{"compound": "NiCo2Rh(110)", "space_group": "P4mm", "system": "3.6 Å thick film", "method": "PBEsol+DMFT", "calculated energy band gap [eV]": 0.0}
{"compound": "MgCa2S3(10-10)", "space_group": "P-3m1", "system": "10.1 Å thick film", "method": "HISS", "calculated energy band gap [eV]": 3.2}
{"compound": "GaIn4As5(11-20)", "space_group": "R3m", "system": "4.2 Å thick film", "method": "DFT (PBEsol)", "calculated energy band gap [eV]": 1.5, "measured": "Ga0.2In0.8As (alloy, F-43m): band gap 0.51 eV (film, 300 K, direct; epitaxial single crystal on (100) GaAs, n = 1e17-1e18 cm-3, electroreflectance)"}
{"compound": "Ti2Ag2Sc2Se7S", "space_group": "Cm", "method": "hybrid DFT (HSE06)", "calculated energy band gap [eV]": 0.4}
{"compound": "Sn2Ge3STe4", "space_group": "Cm", "method": "DFT (r2SCAN)", "remark": "doubtful: the cells may differ in a second way, such as a distortion that only some of them made, so their differences needn't come from the stated change", "calculated energy band gap [eV]": 0.4}
{"compound": "Al2Ga3N2P3(010)", "space_group": "Cm", "system": "3.6 Å thick film", "method": "HISS", "calculated energy band gap [eV]": 3.6}
{"compound": "WTi2B2", "space_group": "P4/mbm", "method": "DFT (PBEsol)", "calculated energy band gap [eV]": 0.0}
{"compound": "Pd2Ni", "space_group": "Immm", "system": "(010) surface, 9.2 Å film", "method": "hybrid DFT (HSE06)", "calculated energy band gap [eV]": 0.0}
{"compound": "Ag2CaLi2As2(10-11)", "space_group": "R-3m", "system": "7.5 Å thick film", "method": "HISS", "calculated energy band gap [eV]": 1.0}
{"compound": "SnCoMnTi", "space_group": "F-43m", "method": "HSEsol", "calculated energy band gap [eV]": 0.9}
{"compound": "Sn4GeTe5", "space_group": "I4", "system": "(100) surface, 14.7 Å film", "method": "hybrid DFT (HSE06)", "calculated energy band gap [eV]": 0.9}
{"compound": "HfTaSe2Te2", "space_group": "Cm", "system": "sheet, 3 layers", "method": "DFT (LDA)", "calculated energy band gap [eV]": 0.0}
{"compound": "SrZnGa2", "space_group": "Cmcm", "system": "(001) surface, 10.1 Å film", "method": "hybrid DFT (HSE06)", "calculated energy band gap [eV]": 0.0}
{"compound": "Pt3NiS4", "space_group": "Fmmm", "method": "DFT (PBEsol)", "calculated energy band gap [eV]": 0.0}
{"compound": "Mg3Au2Zn2", "space_group": "Cmmm", "system": "(100) surface, 10.1 Å film", "method": "hybrid DFT (HSE06)", "calculated energy band gap [eV]": 0.0}
{"compound": "La2Ag2O5", "space_group": "C2/m", "method": "hybrid DFT (HSE06)", "calculated energy band gap [eV]": 0.0}
{"compound": "Rh2ZrHf3(110)", "space_group": "P4/mmm", "system": "9.2 Å thick film", "method": "hybrid DFT (HSE06)", "calculated energy band gap [eV]": 0.0}
{"compound": "AgInTiS3", "space_group": "Cmcm", "method": "mBEEF", "remark": "doubtful: the gap is so narrow that the bands may be crossed or inverted", "calculated energy band gap [eV]": 0.1}
{"compound": "Sr2RaF6(100)", "space_group": "I4/mmm", "system": "8.4 Å thick film", "method": "HSE12", "calculated energy band gap [eV]": 7.6}
{"compound": "Ir2La5(001)", "space_group": "C2/c", "system": "10.9 Å thick film", "method": "optB88-vdW", "calculated energy band gap [eV]": 0.0}
{"compound": "Hf2SiAsTe2", "space_group": "P-4m2", "system": "sheet, 1 layer", "method": "rVV10", "calculated energy band gap [eV]": 0.0}
{"compound": "Ag4Pd5Mg", "space_group": "P4/mmm", "method": "rMS-RPBEl", "calculated energy band gap [eV]": 0.0}
{"compound": "Zn5Ag2Rh", "space_group": "I4/mmm", "method": "DFT (LDA)", "calculated energy band gap [eV]": 0.0}
{"compound": "Y2CI2", "space_group": "P-3m1", "method": "optB88-vdW", "calculated energy band gap [eV]": 0.5}
{"compound": "Al2Cu2Ag", "space_group": "P4/mbm", "method": "hybrid DFT (HSE06)", "calculated energy band gap [eV]": 0.0}
{"compound": "InSc2N3(100)", "space_group": "P4/nmm", "system": "4.8 Å thick film", "method": "MS-B86bl", "calculated energy band gap [eV]": 0.0}
{"compound": "Cs2TeCl4Br2", "space_group": "I4/mmm", "method": "PBEsol+D3(BJ)", "calculated energy band gap [eV]": 2.3}
{"compound": "SnAuSc(10-10)", "space_group": "P6_3mc", "system": "15.7 Å thick film", "method": "DFT (r2SCAN)", "calculated energy band gap [eV]": 0.0}
{"compound": "Cu2PdHf2(101)", "space_group": "P4/mbm", "system": "12.3 Å thick film", "method": "hybrid DFT (HSE06)", "calculated energy band gap [eV]": 0.0}
{"compound": "ThLi2Br6", "space_group": "P-31m", "system": "freestanding sheet, 1 monolayer", "method": "MVS", "calculated energy band gap [eV]": 4.8}
{"compound": "Pd2YSi2(100)", "space_group": "I4/mmm", "system": "6.1 Å thick film", "method": "hybrid DFT (HSE06)", "calculated energy band gap [eV]": 0.0, "measured": "bulk Pd2YSi2 (I4/mmm): band gap 0 eV (a metal, no gap)"}
{"compound": "Ti2Se", "space_group": "C2/m", "system": "(100) surface, 6.9 Å film", "method": "DFT (LDA)", "calculated energy band gap [eV]": 0.0}